{"formula": "Ca2TiRh4As3", "sg": "P-4m2", "case": "Rh_{As}⁰ (5-fold site), 30-atom cell, chemical potentials of the pure elements", "xc": "r2SCAN meta-GGA", "energy of formation [eV]": 2.59}
{"formula": "YFe2O4", "sg": "C2/m", "case": "neutral O vacancy (next to 1 Fe), 28-atom cell", "xc": "HSE06 hybrid DFT", "remark": "doubtful: a label or description may not fit the structure that was computed", "calculated largest energy gap near the Fermi level [eV]": 1.153, "calculated HOMO-LUMO gap [eV]": 0.462, "net spin magnetization integrated over the cell [Bohr magnetons]": 0.000, "maximum local spin moment [Bohr magnetons]": 3.974}
{"formula": "LaNbO4", "sg": "Cmc21", "xc": "DFT (PBEsol)", "mean atomic volume [A^3/atom]": 13.4, "measured": "LaNbO4 (C2/c): volume 13.95 Å³/atom (diffraction)"}
{"formula": "V5Ga2Si", "sg": "Fmmm", "case": "Vac_{Ga}⁰, 32-atom cell, chemical potentials of the pure elements", "xc": "r2SCAN+SOC", "remark": "doubtful: it includes the strain energy of another functional's geometry", "energy of formation [eV]": 2.04}
{"formula": "NbAu2", "sg": "P6/mmm", "case": "Co_{Nb}, site fraction 1/9", "xc": "MACE-MPA-0 (machine-learned potential)", "substitution energy [eV]": 1.92}
{"formula": "Sc5HfZn6", "sg": "Cmmm", "xc": "WC", "D(E) averaged from about 0.4 eV below to about 0.4 eV above EF [states/eV per atom]": 0.852}
{"formula": "rubidium hexafluorohafnate (Rb2HfF6)", "sg": "P-3m1", "xc": "r2SCAN meta-GGA", "mean atomic volume [A^3/atom]": 16.9, "measured": "volume 17.43 Å³/atom (diffraction)"}
{"formula": "Mg2HgZnSe4", "sg": "Cm", "xc": "HSE06 hybrid DFT", "calculated band gap [eV]": 1.50}
{"formula": "Ti8Si2C3N3", "sg": "P-3m1", "xc": "WC", "remark": "doubtful: it includes the strain energy of another functional's geometry", "heat of formation [eV per atom]": -1.31}
{"formula": "ordered InAs0.25P0.25Sb0.5", "sg": "I-4", "xc": "GAM", "B0 [GPa]": 38}
{"formula": "germanium monosulfide (GeS)", "sg": "P3m1", "case": "free-standing 2D crystal, 3-layer stack", "xc": "HSEsol", "remark": "doubtful", "ionization potential [eV]": 6.66, "measured": "GeS (orthorhombic (GeS-type, Pnma)): ionisation energy 5.7 eV (photoemission)"}
{"formula": "sodium hexachloromolybdate(III) (Na3MoCl6)", "sg": "P-31c", "case": "vanadium-for-Mo substitution, site fraction 1/4", "xc": "DFT (PBEsol)", "net spin magnetization integrated over the cell [Bohr magnetons]": 11, "maximum local spin moment [Bohr magnetons]": 2.150}